1. LaN2 in C2/c, (110) slab: r2SCAN meta-GGA E_surf 0.97 J/m²
2. GaCo2Fe8 in C2/m: r2SCAN meta-GGA density ρ 8.15 g cm⁻³, E_compound − E_competing phases 45 meV per atom, cohesive energy per atom 4.60 eV/atom, Fermi-level density of states 0.45 per eV per atom
3. molybdenum borocarbide (Mo2BC) in Cmcm, (010) slab: the study of adsorption in HSE06 (starting from r2SCAN's structures) HSE06 adsorption energy of CO -1.397 eV
4. stannite CdCu2GeTe4, F interstitial: the study of a defect (r2SCAN+rVV10, against HSE06's band edges) defect formation energy for a midgap Fermi level, minimized over the allowed atomic chemical potentials 1.02 eV, formation energy of the interstitial with the Fermi level at midgap, referenced to the pure element -2.33 eV
5. CdAg4Ge2S7 in Cc: r2SCANh theoretical direct band gap 1.90 eV, density ρ 4.78 g cm⁻³, E_compound − E_competing phases 4 meV per atom
6. Ta2HfTe6 in C2/m: r2SCAN+D4 energy barrier for interlayer sliding 2.53 meV/Å^2, energy barrier for interlayer sliding at the more resistant gap if two exist 2.53 meV/Å^2
7. Au7Pd5 in C2/m: RPBE adsorption energy of CO calculated with the RPBE functional -1.30 eV, adsorption energy of COOH calculated with the RPBE functional -0.40 eV, difference in adsorption energies ΔΔE_ads(CO − COOH) at the RPBE level -0.90 eV
8. Al5Ru6Mn in Cmmm: r2SCAN meta-GGA enthalpy of formation -0.64 eV/atom
9. Sn2Ta in P6_222: r2SCAN meta-GGA total magnetic moment per atom 0.00 μB/atom
10. ZnGeBiAs in R3m, (10-11) slab: r2SCAN+rVV10 (remark: perhaps lowered by a distortion) E_surf 0.34 J/m²
11. NbMgBr6 in P-31c: r2SCAN+rVV10 total magnetic moment per atom 0.12 μB/atom
12. potassium tetrasilicate (K2Si4O9) in P-1, (011) slab: r2SCAN meta-GGA ionization potential (IP) 4.64 eV
13. SnGa2O4 in Ama2: r2SCAN meta-GGA (remark: with most of the surface rearranged) Wulff shape flatness 1, fraction of the Wulff shape covered by the predominant {hkl} family 31 %, average surface energy γ_avg of the Wulff particle 0.89 J/m²
14. MoTi8La7Sb8O48 in P312: r2SCANh theoretical electronic band gap 2.33 eV
15. ordered MgSe0.5S0.5 in P-4m2, (112) slab: r2SCAN+rVV10 ionization potential (IP) 6.48 eV
16. Rh4La3Ge4 in Immm, (107) slab: r2SCAN meta-GGA work function φ 3.72 eV
17. GdZn in Pm-3m: r2SCAN meta-GGA mean atomic volume 23.0 Å³ per atom [experimental value: volume 23.68 Å³/atom (diffraction)]
18. AlBaBO4 in R3: r2SCAN meta-GGA density ρ 4.20 g cm⁻³, cohesive energy per atom 6.40 eV/atom
19. Al2Mo3C in P4_132: r2SCAN+rVV10 total magnetic moment per atom 0.00 μB/atom
20. BaP2 in P2_1/c, (11-1) slab: r2SCAN meta-GGA E_surf 0.60 J/m²
21. Mg5Se4S in Immm: r2SCAN+rVV10 shear modulus μ 50 GPa, Young's modulus of elasticity 121 GPa
22. Sr4Bi2Te in I-42d: r2SCAN+rVV10 enthalpy of formation -1.41 eV/atom
23. hafnium digermanide (HfGe2) in Cmcm, (001) slab: r2SCAN meta-GGA E_surf 1.16 J/m²
24. Fe2TmB2 in I4/mmm, (001) slab: the study of a molecule's splitting in DFT (r2SCAN, on a path from the gas that only a learned potential relaxed) (remark: on (001)) kinetic barrier to dissociative adsorption of H2O gas with the r2SCAN meta-GGA 0.00 eV